According to LDA, a neutral Ge antisite on the Sn site (next to 3 S and 3 Se) in ordered Sn₀.₅Ge₀.₅S₀.₅Se₁.₅ (space group P3m1) (vs. pure elements, 36 atoms/cell) (remark: doubtful: it includes the strain energy of another functional's geometry) has a formation energy of 0.67 eV.
According to TM, Sc₃In₇ (space group P-1) has a density of states within about 0.4 eV of the Fermi level of 0.525 states/eV per atom.
According to r2SCAN, Ge substituting for Sn (next to 4 Au and 2 Sb) in AuSn3Sb2 (space group I4/mmm) (1 in 15) has a lattice constant a of 4.225 Å, a lattice constant c of 17.92 Å, a mean distance from the doped site to its 6 nearest neighbours of 2.914 Å and a change in volume per atom of -0.756 %.
At the HISS level, the (100) surface of BaSr3Sb2O (space group I4mm) (9.9 Å film) shows an electron affinity of 2.02 eV.
At the WC level, a Pd-on-Ag substitution in Sc₄AgCu₂Ga (space group R-3m) (1 out of 4) (remark: doubtful: it includes the strain energy of another functional's geometry) shows a substitution energy of -1.39 eV.
At the SevenNet-0 (machine-learned potential) level, Ag4Ga4Se3S5 (space group P1) shows a volume of 23.5 Å³/atom.
At the MACE-MPA-0 (machine-learned potential) level, V₂MnCo₉ (space group P4/mmm) shows a bulk modulus of 185 GPa.
According to SG4, Ti₃Te (space group Pm-3n) has a bulk modulus of 130 GPa.
At the PBEsol level, a neutral In antisite on the P site (next to 2 Al and 2 In) in In₂Al₂N₃P (space group Pm) (vs. pure elements, 32 atoms/cell) shows a formation energy of 2.28 eV.
At the PBEsol level, Au3Cu (space group Pmmm) shows a volume of 15.8 Å³/atom. Experiment gives Au3Cu (Pm-3m) a volume of 15.58 Å³/atom (diffraction).
According to HLE17, BiAlTe₃(110) (space group P2₁/m) (film thickness 11.1 Å) has a computed smallest direct gap of 1.512 eV.
At the SG4 level, Hf₅TaRu₆(001) (space group Immm) (film thickness 6.8 Å) shows a work function of 4.31 eV.
At the OFR2 level, Ca₃Zn₂Si₄ (space group C2/m) (remark: doubtful: it includes the strain energy of another functional's geometry) shows a formation energy of -0.48 eV/atom.
At the PBEsol level, RuCo₅Ni(11-20) (space group R3m) (film thickness 3.8 Å) shows a work function of 4.51 eV.
According to PBEsol, FePd₄ (space group I4/m) has a net magnetic moment of 0.89 μB/atom.
According to HSE06, La₃Pt₂NiIn₃(10-10) (space group P-62m) (film thickness 6.6 Å) (remark: doubtful: it includes the strain energy of another functional's geometry) has a surface energy of 1.14 J/m2.
At the MS-PBEl level, an In-on-Pt substitution (site 1 of 2) in SnPt₃Se₈ (space group P-3m1) (1 out of 9) shows a density of states within about 0.4 eV of the Fermi level of 0.156 states/eV per atom.
According to PBEsol, a Mo-on-Fe substitution in L12 Fe₃Ga (1 out of 24) has a density of states within about 0.4 eV of the Fermi level of 0.727 states/eV per atom, a spin polarisation near the Fermi level of -17.46 %, a net spin moment of the cell of 50.2 μB and a largest spin moment on one atom of 2.388 μB.
According to HSE06, Li substituting for Zn in Hg3ZnSTe3 (space group R3m) (1 in 4) has a computed widest gap near the Fermi level of 0.632 eV and a computed gap between filled and empty levels of 0.000 eV.
At the HISS level, Zr₄FeGa (space group P4/mcc) shows a density of states within about 0.4 eV of the Fermi level of 0.745 states/eV per atom.
According to PET-MAD-S 1.6 (machine-learned potential), PdAg(11-20) (space group P-6m2) (film thickness 8.4 Å) has a surface energy of 1.42 J/m2.
At the TPSS level, a Sc-on-W substitution in wolframite-type MgWO₄ (1 out of 4) shows a net spin moment of the cell of 3 μB and a largest spin moment on one atom of 0.633 μB.
According to PBEsol, ScPtZn (space group Cmcm) has a density of states within about 0.4 eV of the Fermi level of 0.489 states/eV per atom.
According to PBEsol+SOC, FrKCl₂(11-20) (space group R-3m) (film thickness 9.3 Å) has an ionization energy of 5.56 eV.